Calculated properties

compound	symmetry	case	experimental value	method	remark	result
GeSn3O8	Immm	N substituting for O (site 3 of 3), 1 in 16	-	PBE	-	total spin moment ms of the cell 1 Bohr magnetons; maximum local spin moment 0.567 Bohr magnetons
Cu2WP2Cl2	-	tantalum-on-tungsten substitution in a sheet, sublattice concentration 1/4	-	HSE06	doubtful	theoretical largest energy gap near the Fermi level 0.999 eV
Sr2HfTiO6	I4/m	-	-	SevenNet-l3i5 (machine-learned potential)	-	formation energy from the elements -3.26 eV/atom
MgZnGeSiN4	P1	-	-	RPBE+D3	-	theoretical energy band gap 2.84 eV
VSnS4	P2/m	freestanding sheet, 2 ML	-	r2SCAN	-	near-Fermi-level density of states (DOS, window half-width ≈ 0.2 eV) 0.264 states/eV per atom; spin polarization ratio near the Fermi energy 82.17 %; maximum local spin moment 1.001 Bohr magnetons
InBTeF4	F-43m	Sb substituting for Te, 1 in 4	-	revPBE	doubtful: it includes the strain energy of another functional's geometry	ΔE_sub 0.59 eV
zirconium titanate	Pmma	-	ZrTiO4 (alloy, Pbcn): band gap 3.65 eV (diffuse reflectance at room temperature)	r2SCAN	-	theoretical largest energy gap near the Fermi level 2.463 eV; theoretical electronic gap between occupied and empty levels 2.463 eV
PtPdSi2	Pmn21	(100) slab, film 3.5 angstroms in thickness	-	PBE	doubtful: it includes the strain energy of another functional's geometry	surface energy 1.16 J/m2
2H-SiC	P63mc	neutral C vacancy, 48-atom cell, Si-rich	-	r2SCAN	-	E_form 4.83 eV
Zn5S4Se	Imm2	-	-	PBE0@PBE	-	theoretical energy band gap 3.65 eV
Y3TlP4	Pm-3m	neutral phosphorus vacancy (next to 6 Y), 32-site supercell	-	PBEsol	-	mean outward relaxation of the nearest neighbours around the defect 0.081 Å; largest displacement magnitude among host-lattice atoms 0.081 Å
indium metal	I4/mmm	(001) slab, film 6.7 angstroms in thickness	In (I4/mmm): mean surface energy 0.6 J/m²	r2SCAN+D3(BJ)	doubtful: it includes the strain energy of another functional's geometry	surface energy 0.52 J/m2